compound  symmetry  case  measured  theory  result
Ni2CoAl4  R-3m  -  -  EAM (force field)  elastic tensor component C11 101.0 GPa; elastic tensor component C12 101.8 GPa; elastic tensor component C13 85.25 GPa; elastic tensor component C33 119.4 GPa; elastic tensor component C44 26.66 GPa
monoclinic InPTe  C2/m  -  -  MACE-MPA-0+D3(BJ) (machine-learned potential)  cell volume per atom 29.0 Å³/atom
trigonal InSiO3  P-31m  -3% uniaxial strain along [1-100]  -  evGW0@r2SCAN  calculated bandgap 4.51 eV
tetragonal Cu6CaAs2  P4/mmm  -  -  r2SCAN  cell volume per atom 15.3 Å³/atom
C16H10ZnN4O2  P-1  -  -  rVV10  harmonic mean of the directional hole effective masses 2.598 m_e
LuInO3  R3c  on the lattice of LuBiO3  -  PBEsol  harmonic mean of the directional hole effective masses 0.694 m_e; G_VRH 50.33 GPa; E_Hill 125.5 GPa; elastic tensor component C11 168.3 GPa; elastic tensor component C12 61.72 GPa; elastic tensor component C13 37.86 GPa
monoclinic VCsAs2O7  C2  -  -  HSE06  highest spin magnetic moment among all atomic sites 1.860 μ_B
tetragonal GaLa3  P4/mmm  -  -  PET-OMat-S (machine-learned potential)  cell volume per atom 31.8 Å³/atom
orthorhombic CoIr2W  Ama2  -  -  PBEsol  K_0 359 GPa
Ag4CuNiSn2  Pm  +0.5% uniaxial strain along [100]  -  PBEsol  N(E) within ~0.2 eV of E_F 0.363 states/eV per atom
Sn5TeSe4  C2/m  at 3 GPa  -  PET-OMAD-S (machine-learned potential)  cell volume per atom 25.8 Å³/atom
orthorhombic Pd4Ti3Si4  Immm  -  -  MACE-MPA-0 (machine-learned potential)  cell volume per atom 15.1 Å³/atom
rhombohedral Sn2Ru3Nb2  R3m  -  -  PET-OMAD-S (machine-learned potential)  K_0 193 GPa
rhombohedral Ag3AsO3  R3c  +1.5% biaxial strain in the (0001) plane  -  r2SCAN  effective mass of electrons 1.14 m_e
Heusler GaMnCo2  -  -  -  SevenNet-l3i5 (machine-learned potential)  G_VRH 52.43 GPa; E_Hill 143.4 GPa; E − E(P4/mmm, form 1) -118.6 meV atom⁻¹; ν_VRH 0.367; longitudinal sound speed in the polycrystalline material 5.390 km s⁻¹; S-wave velocity of the polycrystalline material 2.467 km s⁻¹
C14 Cr2Ti  -  -1.5% biaxial strain in the (10-10) plane  unstrained Cr2Ti (P63/mmc): volume 14.05 Å³/atom (diffraction)  HSE06  cell volume per atom 12.8 Å³/atom